First-principles data

DFT (PBEsol) run on ZrC in P63/mmc, #194, initial structure: NiAs type finished: average volume per atom = 13.4 A^3/atom; vs expt.: ZrC (Fm-3m): volume = 12.98 Å³/atom (298 K, diffraction)
DFT (PBE) run on Ti2ZrBa3O9 in Pmm2, #25, +3.6% biaxial strain parallel to (001) finished: average volume per atom = 14.6 A^3/atom